| Formula | Symmetry | Case | Theory | Calculated band gap E_g [eV] | measured |
|---|---|---|---|---|---|
| bismuth orthoborate | No. 13 | - | HSE06+D3 | 3.82 | - |
| cesium strontium fluoride | No. 167 | - | HSE06 | 8.49 | - |
| CoNiBe2 | Fm-3m | - | PBE | 0.00 | - |
| LaBr3 | P63/mmc | - | HSE06 | 3.84 | LaBr3 (P63/m): band gap = 5.9 eV |
| Mo2C | Pnnm | - | PBE | 0.00 | Mo2C (hexagonal, L'3 type, P63/mmc): band gap = 0 eV (a metal, no gap) |
| GdPdPt intermetallic | No. 62 | - | r2SCAN | 0.00 | - |
| MnCoCuSn intermetallic | No. 216 | - | r2SCAN | 0.00 | - |
| Ti4NiBi2 intermetallic | No. 140 | spin-unpolarized | r2SCAN | 0.00 | - |
| BiMgO2Br | P4mm | - | r²SCAN+rVV10 | 2.72 | - |
| Li2Mn3Te4 (lithium manganese telluride) | No. 121 | - | r²SCAN+rVV10 | 1.81 | - |
| Be(BF4)F | No. 159 | - | DD-r²SCANH | 16.32 | - |
| C14 Laves phase Na2Ba | No. 194 | - | r2SCAN | 0.00 | - |